Cd2Zn2S3Se (space group P3m1), N substituting for S (site 2 of 3), 1 in 12 by GGA-PBE -> lattice constant a 3.978 Å, unit-cell edge length c 13.46 Å, mean dopant-site bond length (CN = 4) 2.054 Å, change in average atomic volume -3.310 %
Sc2CuAg (space group Fm-3m, no. 225) by AM05 -> formation energy from the elements -0.23 eV per atom
ordered Sn0.5Si0.5O2 (space group Pmn21, no. 31), (100) slab, 4.4 Å film by GGA-PBE -> VBM depth below vacuum 6.67 eV
β-Si3N4 (space group P63/m), C substituting for N (site 1 of 2), 1 in 16 by GGA-PBE (remark: doubtful) -> calculated energy separation between the highest filled and lowest empty states 0.411 eV
Heusler ScCu2In (space group Fm-3m, no. 225) by GGA-PBE -> D(E) averaged from about 0.4 eV below to about 0.4 eV above EF 0.370 states/eV per atom
Ru3IrO8 (space group R-3, no. 148) by GGA-PBE -> lattice constant a 6.906 Å, unit-cell edge length c 8.465 Å
MgZn2O3 (space group Imm2), (010) surface, 14.5 Å film by GGA-PBEsol -> calculated band gap 1.57 eV [experimental value: MgZn2O3 (alloy, P63mc): band gap = 3.99 eV (film, optical transmission)]
2H-SiC (space group P63mc, no. 186), (10-10) slab, 13.3 Å film, hydrogen-capped by RPBE -> VBM depth below vacuum 4.89 eV